Computed values

Na3FeSiCO7 (#11) was studied in DFT (r2SCAN) (remark: not the ground state), where its B_0 equals 77 GPa.
Within PET-OMAD-S (machine-learned potential), intermetallic Zr8Au4ZnHg3 (#71) is found to have a B_0 of 118 GPa.
intermetallic RhAg2Zn5 (#139) was studied in PET-MAD-S 1.6 (machine-learned potential), where its B_0 equals 104 GPa.
Within HISS, Sc2Rh4Ag2B (scandium rhodium silver boride) (#139) is found to have a B_0 of 169 GPa.
Fe6Ga2B (P-62m) was studied in DFT-PBEsol, where its B_0 equals 163 GPa.
theta-TaN (#187) was studied in hybrid DFT (HSE06), where its B_0 equals 373 GPa. Experimentally, TaN (P-6m2) has a bulk modulus of 351 GPa (powder, in situ high-pressure X-ray diffraction).
CaZr5N6 (calcium zirconium nitride) (#12) was studied in PET-MAD-S 1.6 (machine-learned potential), where its B_0 equals 205 GPa.
Within PET-MAD-S 1.6 (machine-learned potential), Ta3Nb2Se4 (Cm) is found to have a B_0 of 121 GPa.